r²SCAN gives Na3AuTe2 [I4132, #214] (on the lattice of Ag3AuTe2) a calculated smallest direct gap of 2.184 eV.

HSE06 gives In3PAs2 [Imm2, #44] (-0.8% biaxial strain in the (001) plane) a calculated smallest direct gap of 0.702 eV. As measured, unstrained In3PAs2 (alloy, F-43m) has a band gap of 0.7 eV (0 K, transmission edge and photoluminescence).